DFT-r2SCAN run on AgF2H in P63/mmc (remark: without LO-TO splitting) finished: top zone-centre optical mode = 2018 1/cm
DFT-PBEsol run on TaScSr2O6 in I4/m (remark: without LO-TO splitting) finished: top zone-centre optical mode = 828 1/cm
DFT-r2SCAN run on Au9Pt2Ni in C2/m (remark: without LO-TO splitting) finished: top zone-centre optical mode = 176 1/cm
DFT-HSE06 run on FeVNb in Imma (remark: without LO-TO splitting) finished: top zone-centre optical mode = 418 1/cm
DFT-PBEsol run on AlGa2CdBa in I-4m2 (remark: without LO-TO splitting) finished: top zone-centre optical mode = 225 1/cm
MACE-MPA-0 (machine-learned potential) run on Ni4Cr in I4/m, on the lattice of WNi4 (remark: without LO-TO splitting) finished: top zone-centre optical mode = 211 1/cm
GAM run on Rb4SSe in P4/mmm, +0.5% biaxial strain in the (001) plane (remark: without LO-TO splitting) finished: top zone-centre optical mode = 147 1/cm
DFT-PBEsol run on RhIrMo2 in P4/mmm, +0.8% biaxial strain in the (001) plane (remark: without LO-TO splitting) finished: top zone-centre optical mode = 200 1/cm
DFT-r2SCAN run on BaSrPd2Ga2Sn4 in Amm2 (remark: without LO-TO splitting) finished: top zone-centre optical mode = 198 1/cm
DFT-HSE06 run on K2GaO2F in P-3m1 (remark: without LO-TO splitting) finished: top zone-centre optical mode = 545 1/cm
DFT-PBEsol run on BiMgBaF in P4/nmm (remark: without LO-TO splitting) finished: top zone-centre optical mode = 267 1/cm
MACE-MPA-0 (machine-learned potential) run on GaKH in R-3m (remark: without LO-TO splitting) finished: top zone-centre optical mode = 1246 1/cm
DFT-PBEsol run on SnIn5Ni6 in R32, +2.25% shear strain between [0001] and [1-100] (remark: without LO-TO splitting) finished: top zone-centre optical mode = 235 1/cm
DFT-PBEsol run on MoW2 in Cmcm (remark: without LO-TO splitting) finished: top zone-centre optical mode = 255 1/cm
DFT-PBEsol run on AlBP2 in Pmn21, +2.25% uniaxial strain along [100] (remark: without LO-TO splitting) finished: top zone-centre optical mode = 682 1/cm
PET-MAD-S 1.6 (machine-learned potential) run on Nb2MoAl in Ama2 (remark: without LO-TO splitting) finished: top zone-centre optical mode = 316 1/cm
BLYP+U run on Be3PbS3Se in P3m1 (remark: without LO-TO splitting) finished: top zone-centre optical mode = 495 1/cm
DFT-PBEsol run on AlSb in F-43m, +2% uniaxial strain along [110], other dimensions held (remark: without LO-TO splitting) finished: top zone-centre optical mode = 307 1/cm; vs experimental value: unstrained AlSb (F-43m): highest zone-centre phonon 319 cm⁻¹ (infrared reststrahlen reflectivity)
DFT-r2SCAN run on Sc2O2Se in P-3m1, -3% uniaxial strain along [0001] (remark: without LO-TO splitting) finished: top zone-centre optical mode = 525 1/cm
DFT-r2SCAN run on Cd2SnRb2Te4 in C2/m (remark: without LO-TO splitting) finished: top zone-centre optical mode = 162 1/cm
DFT-HSE06 run on SrLiNaBr4 in Cm, at 4 GPa (remark: without LO-TO splitting) finished: top zone-centre optical mode = 275 1/cm
DFT-r2SCAN run on SrAlGaB2O7 in R3, -1.5% biaxial strain in the (0001) plane (remark: without LO-TO splitting) finished: top zone-centre optical mode = 1303 1/cm
DFT-PBEsol run on In3Ga4SbAs6 in Cm (remark: without LO-TO splitting) finished: top zone-centre optical mode = 251 1/cm
DFT-PBEsol run on RhAuS2 in R-3m (remark: without LO-TO splitting) finished: top zone-centre optical mode = 444 1/cm